First-principles data

Task: estimate the r2SCAN result for trigonal CsNb₃₀C₁₅O₆ (space group P3̄1m).
Answer: mean surface energy of the equilibrium shape 0.69 J/m², share of the equilibrium shape on its main form of face 81 %, flatness of the equilibrium shape 7.69, elongation of the equilibrium shape 1, sphericity of the equilibrium shape 0.49 and formation energy of a 5 nm particle -0.839 eV per atom

Q: What does PBEsol give for the (202̄1) surface of hexagonal ScCuSb (space group P6₃mc)?
A: The surface energy is 1.3 J/m².

Q: What does r2SCAN give for Mg8Ga11Sn8As27 (space group I-4)?
A: The energy of formation is -0.4 eV per atom.

As measured, Ag2HfS3 (Cmce) has a volume of 20.21 Å³/atom (diffraction).
Task: estimate the r²SCAN+rVV10 result for trigonal Ag₂HfS₃ (space group P31m).
Answer: volume 21 Å³ per atom

Q: What does r2SCAN give for the (011) surface of triclinic Bi₁₂PdTa₂WO₂₈ (space group P1) (remark: perhaps lowered by a distortion)?
A: The surface energy is 0.6 J/m².

Task: estimate the r²SCAN+rVV10 result for monoclinic ZnInAlO₄ (space group P2/m).
Answer: bulk modulus 189 GPa

In experiments on BiCuP2Se6 (P-31c), the volume is 24.57 Å³/atom (293 K, diffraction).
Task: estimate the HSE06+D3 result for BiCuP2Se6 (space group C2/c).
Answer: volume 23 Å³ per atom

Q: What does DD-RSH-CAM give for tetragonal Na₄MoO₄Te (space group P4̄2m) (against: GaAs)?
A: The calculated band gap by DD-RSH-CAM is 4.38 eV.

Q: What does r2SCAN give for NaCa4B3N6 (space group R-3m)?
A: The shear modulus is 48 GPa and the Young's modulus is 124 GPa.

Q: What does r2SCAN give for BaSc2TeSe3 (space group Cmcm)?
A: The energy of formation is -2.0 eV per atom.

Q: What does r2SCAN give for the (001) surface of monoclinic YSnI₅ (space group C2/m)?
A: The ionization potential is 6.2 eV.

Q: What does r2SCAN give for trigonal MgHf₂N₃ (space group P3̄m1)?
A: The net moment is 0.0 μB per atom.

Q: What does HSE06 give for monoclinic Cs₆Cu₁₂ScTi₂Mo₂ReTe₈Se₁₂S₄ (space group Pm)?
A: The calculated least direct gap is 0.56 eV.

Q: What does r²SCAN+rVV10 give for CsTi6GaSi9Te2 (space group P-4m2)?
A: The net moment is 0.0 μB per atom.

Q: What does r²SCAN+U+rVV10 give for cubic potassium molybdate (K₂MoO₄) (space group Fd3̄m)?
A: The shear modulus is 24 GPa and the Young's modulus is 61 GPa.

Q: What does r²SCAN+rVV10 give for the (112̄1) surface of trigonal AgSb₂Se₆ (space group P3̄1m) (remark: perhaps lowered by a distortion)?
A: The surface energy is 0.3 J/m².

Task: estimate the r²SCAN+rVV10 result for tetragonal CdGa₂SiAs₄ (space group I4̄2m).
Answer: binding energy of a hydrogen-like donor 4.6 meV, orbital radius of a hydrogen-like donor 111.3 Å and static permittivity that screens a point charge 13.9

Task: estimate the r2SCAN result for tetragonal Sr₉Ti₄O₁₇ (space group I4/mmm).
Answer: volume 14 Å³ per atom

Q: What does r²SCAN+rVV10 give for tetragonal Cd₄ZnTe₅ (space group I4̄)?
A: The bulk modulus is 44 GPa.

Q: What does r2SCAN give for cubic LaNi₈P₂₄ (space group Pm3̄)?
A: The bulk modulus is 125 GPa.

Q: What does r2SCAN give for the (101̄7) surface of rhombohedral Th₂GeTe (space group R3̄m)?
A: The surface energy is 0.9 J/m².

Task: estimate the r²SCAN+U+rVV10 result for CuNi2(PO4)2 (space group P21/c).
Answer: bulk modulus 110 GPa

Task: estimate the the study of adsorption in HSE06+D4 (starting from r²SCAN+rVV10's structures) result for the (001) surface of tetragonal ZrRh₂SnSb₂ (space group P4̄m2).
Answer: adsorption energy of H by HSE06+D4 -0.35 eV

Q: What does r2SCAN give for TaMnGa4Al2 (space group P4/mmm)?
A: The shear modulus is 69 GPa and the Young's modulus is 170 GPa.

Task: estimate the band alignment in G0W0 (on r²SCAN's bands) result for the (101̄) surface of monoclinic strontium selenite (SrSeO₃) (space group P2₁/c).
Answer: ionisation energy by G0W0 at the most stable face 7.67 eV and electron affinity by G0W0 at the most stable face 0.49 eV

Task: estimate the r2SCAN result for La4AcNi2Pd2In (space group P2/m) (remark: with most of the surface rearranged).
Answer: mean surface energy of the equilibrium shape 0.82 J/m², share of the equilibrium shape on its main form of face 36 %, flatness of the equilibrium shape 1.12, elongation of the equilibrium shape 1.05, sphericity of the equilibrium shape 0.93 and formation energy of a 5 nm particle -0.368 eV per atom

Q: What does HSE06 give for monoclinic AgCuSiS₃ (space group Cc)?
A: The calculated band gap is 2.6 eV.

Measurements on Sb2S3 (Pnma) find a smallest direct gap of 1.72 eV (single crystal, optical absorption) and a band gap of 1.62 eV. Measurements on Sb2S3 (stibnite, Pnma) find a density of 4.5 g/cm³ (specific gravity).
Task: estimate the HSE06+D3 result for rhombohedral antimony trisulfide (Sb₂S₃) (space group R3̄m).
Answer: calculated least direct gap 0.59 eV, calculated band gap with spin-orbit coupling 0.48 eV, density 4.90 g/cm³ and energy above competing phases 87 meV/atom

Q: What does r2SCAN give for monoclinic ScZr₂₃N₃₂ (space group Pm)?
A: The bulk modulus is 201 GPa.

Task: estimate the r2SCAN result for tetragonal Ta₂RhAu (space group P4/nmm).
Answer: calculated band gap 0.0 eV

Q: What does r2SCAN give for the (102) surface of monoclinic dibarium trisilicate (Ba₂Si₃O₈) (space group P2₁)?
A: The surface energy is 0.8 J/m².

Task: estimate the r2SCAN result for the (0001) surface of Zr8C7As2 (space group P-3m1).
Answer: work function 5.8 eV